DFT results

PET-MAD-S 1.6 (machine-learned potential) gives ordered Hg₀.₅Zn₀.₅S in No. 33 ((001) biaxial strain, ε = +1%) a lowest optical phonon at the zone centre (negative if imaginary) of 27.26 cm⁻¹.
rev-vdW-DF2 gives NbSe₂Br₂ in No. 2 a volume of 26.5 Å³/atom. When it is measured, the volume is 26.08 Å³/atom (diffraction).
MACE-MPA-0+D3(BJ) (machine-learned potential) gives InGa5N6 in P3m1 a volume of 12.1 Å³/atom.
HISS gives Mn₂SrSb₂ in No. 164 (remark: not the ground state; doubtful: it relaxed to a cell whose proportions differ from the given one's by over 8%) a largest spin moment on one atom of 4.745 μB.
GGA-PBEsol predicts that Mg₃CaC₆ in No. 6 has a mean electronic relative permittivity of 5.920 and a long-wavelength refractive index (mean over directions) of 2.433.
DD-r2SCANH gives ordered Mg₀.₅Zn₀.₅Te in No. 115 ([001] axis strained uniaxially by +2.4%) a theoretical smallest direct gap of 2.813 eV.
CAM-B3LYP gives silver aluminum sulfide in No. 115 a volume of 21.5 Å³/atom. In experiments on AgAlS2 (P3m1), the volume is 18.14 Å³/atom (diffraction).
rVV10 gives CrAlS3 in Cmc21 (on the lattice of CrAlSe3) a net moment of 0.60 μB/atom.
r2SCAN+SOC gives MoNbTi₆Ge₄ in No. 12 a density of states within about 0.4 eV of the Fermi level of 0.691 states/eV per atom.
GGA-PBEsol predicts that Mo₅Ta₃ in No. 69 (lattice parameters set to W₃Mo₅ values) has a density of states within about 0.2 eV of the Fermi level of 0.472 states/eV per atom.
HSE predicts that NiSrBr₆ in No. 166 (remark: doubtful: it relaxed to a cell whose proportions differ from the given one's by over 8%; without LO-TO splitting) has a top optical phonon of 286 cm-1.
r2SCAN+rVV10 predicts that CoMoTa₂ in No. 123 has an energy of formation of -0.10 eV/atom.
GGA-PBEsol gives NbNi2Al in P4/mmm (on the lattice of NbPd2Al) a resistivity from phonons at 300 K (in the basal plane) of 21.77 μΩ cm, a resistivity from phonons at 300 K (along c) of 34.97 μΩ cm, an electron-phonon coupling constant λ of 0.569 and an electrons' mean free path at 300 K of 4.113 nm. As measured, unstrained NbNi2Al (Fm-3m) has an electron–phonon coupling constant of 0.52 (by McMillan's formula, McMillan formula).
rMGGAC gives barium orthogermanate in No. 139 a theoretical band gap of 3.64 eV.
PET-OMat-S (machine-learned potential) predicts that Al3BP3Sb in Amm2 has an energy of formation of -0.32 eV/atom.
rev-vdW-DF2 gives germanium carbide in No. 40 a volume of 16.7 Å³/atom.
HSE gives MoW₂Si in No. 40 (lattice parameters set to V₂MoSi values) a density of states within about 0.2 eV of the Fermi level of 0.276 states/eV per atom.
rVV10 gives Mg2H2O3 in P-3m1 a lowest optical phonon at the zone centre (negative if imaginary) of 138.9 cm⁻¹.
HSE gives ordered Cd₀.₇₅Hg₀.₂₅S₀.₂₅Te₀.₇₅ in No. 6 (remark: without LO-TO splitting) a top optical phonon of 242 cm-1.
MS-PBEl gives CaSr₃S₃O in No. 38 a hole mass (harmonic mean over directions) of 0.931 m_e and an energy of mixing from Sr3CaO4 and Sr3CaS4 in the Cmmm structure of 106.2 meV/atom.
HISS gives ordered W₀.₅Mo₀.₅S₁.₅Se₀.₅ in No. 8 a theoretical band gap of 1.61 eV.
GGA-PBEsol predicts that AgCuAl6 in Cmmm has a density of states within about 0.2 eV of the Fermi level of 0.300 states/eV per atom.
r²SCAN predicts that InBN₂ in No. 115 ((110) biaxial strain, ε = -0.75%) has a lattice constant a of 2.934 Å, a lattice constant c of 4.625 Å, a density of 6.409 g/cm³, a mean distance to the nearest neighbour of 1.780 Å, a shortest distance from In to its first shell of neighbours of 2.107 Å and a longest distance from In to its first shell of neighbours of 2.107 Å.
HISS gives SnZnPb₂Se₄ in No. 10 a density of states within about 0.2 eV of the Fermi level of 0.021 states/eV per atom.